DFT results

rhombohedral CsAuH$_{2}$ (R$\bar{3}$m, No. 166) by PET-MAD-S 1.6 (machine-learned potential) (remark: doubtful: it relaxed to a cell whose proportions differ from the given one's by over 8%) -> bulk modulus 11 GPa
orthorhombic GaVO$_{4}$ (gallium vanadate) (Cmcm, No. 63) by r2SCAN meta-GGA -> density 4.462 g/cm³, mean distance to the nearest neighbour 1.747 Å, lattice constant a 5.577 Å, lattice constant b 8.193 Å, lattice constant c 6.017 Å, mean distance from Ga to its 6 nearest neighbours 1.984 Å
tetragonal MgPbSeS (I4$_{1}$md, No. 109) by GGA-PBEsol -> hole mass (harmonic mean over directions) 0.212 m_e
trigonal Mg$_{3}$Mn$_{2}$HgS$_{6}$ (P3m1, No. 156) by MACE-MPA-0 (machine-learned potential) (remark: not the ground state) -> formation energy -0.92 eV/atom
hexagonal YAl$_{2}$ (yttrium dialuminide) (P6/mmm, No. 191), +1% biaxial strain in the (0001) plane by HSE06 hybrid DFT (remark: doubtful) -> energy relative to the unstrained cell 2.529 meV/atom
chalcopyrite CuBS$_{2}$ by r2SCAN meta-GGA -> formation energy -0.46 eV/atom
zinc-blende SiGe (F-43m), at 6 GPa by r2SCAN meta-GGA -> volume 20.0 Å³/atom
CaAgN (P42/mmc) by r2SCAN meta-GGA -> volume 17.5 Å³/atom
YScO4 (Cm), at 3 GPa by GGA-PBEsol (remark: without LO-TO splitting) -> highest zone-center phonon 915 cm-1
wurtzite aluminum antimonide (P6$_{3}$mc, No. 186) by GGA-PBEsol -> lowest optical phonon at the zone centre (negative if imaginary) 44.35 cm⁻¹, mean lattice thermal conductivity at 300 K 33.00 W/(m K), lattice thermal conductivity across the c axis at 300 K 33.07 W/(m K), lattice thermal conductivity along the c axis at 300 K 32.86 W/(m K), mean lattice thermal conductivity at 300 K with a single isotope of each element 33.65 W/(m K) [experiment: AlSb (F-43m): thermal conductivity 57 W/(m K) (300 K, handbook value); AlSb (cubic, F-43m): thermal conductivity 0.57 W/(cm K), or 57 W/(m K) (300 K); AlSb (zincblende, F-43m): thermal conductivity 57 W/(m K) (298 K)]
cubic LiHfRhGe (F$\bar{4}$3m, No. 216) by WC -> formation energy -0.74 eV/atom
trigonal NaLiZnO$_{2}$ (P3m1, No. 156) by PBEsol on HSE06 bands+SOC -> electron mobility at 300 K (mean over directions) 130.2 cm²/(V s), electron mobility at 300 K (in the basal plane) 139.0 cm²/(V s), electron mobility at 300 K (along c) 112.5 cm²/(V s)
rhombohedral ordered In$_{0.6}$Al$_{0.4}$As (R3m, No. 160), +1.5% uniaxial strain along [0001] by r2SCAN meta-GGA -> calculated smallest direct gap 0.599 eV
tetragonal Zn$_{3}$S$_{2}$Te (I$\bar{4}$m2, No. 119), +2.4% biaxial strain in the (001) plane by Stillinger-Weber (force field) -> energy relative to the unstrained cell 10.56 meV/atom, mean in-plane stress, positive in tension 2.989 GPa
DyTi2Co2 (I4/mmm), +0.75% uniaxial strain along [100] by SevenNet-0 (machine-learned potential) (remark: doubtful: it relaxed to a cell whose proportions differ from the given one's by over 8%) -> volume 16.8 Å³/atom
Sc2ZnSiO6 (R3) by r2SCAN meta-GGA -> hole mass (harmonic mean over directions) 1.346 m_e
monoclinic MgCd$_{2}$Zn$_{4}$O$_{7}$ (Cm, No. 8), -0.5% biaxial strain in the (001) plane by r2SCAN meta-GGA -> lowest optical phonon at the zone centre (negative if imaginary) 66.34 cm⁻¹
cubic Mg$_{3}$ZnO (Pm$\bar{3}$m, No. 221) by GGA-PBEsol -> formation energy -0.93 eV/atom
cubic FeNi$_{2}$Ge (Fm$\bar{3}$m, No. 225) by WC -> density of states within about 0.2 eV of the Fermi level 0.800 states/eV per atom, mean Fermi velocity 3.416 10⁵ m/s, spin polarisation near the Fermi level -40.89 %, largest spin moment on one atom 2.738 μB
monoclinic ordered PbS$_{0.6}$Se$_{0.4}$ (C2/m, No. 12) by r2SCAN meta-GGA -> volume 27.8 Å³/atom
orthorhombic Ba$_{4}$AsCl$_{5}$ (Immm, No. 71) by r2SCAN+D3(BJ)-ATM -> lowest optical phonon at the zone centre (negative if imaginary) 37.85 cm⁻¹, mean electronic relative permittivity 3.560, long-wavelength refractive index (mean over directions) 1.887
Zr4AlSn (I422) by HSE06 hybrid DFT (remark: doubtful: it includes the strain energy of another functional's geometry) -> formation energy -0.48 eV/atom
SnTiGe2Te2 (P4mm) by HSE06 hybrid DFT -> lowest optical phonon at the zone centre (negative if imaginary) 30.40 cm⁻¹
orthorhombic MgZr$_{2}$Ta (Cmmm, No. 65) by BEEF-vdW -> formation energy 0.07 eV/atom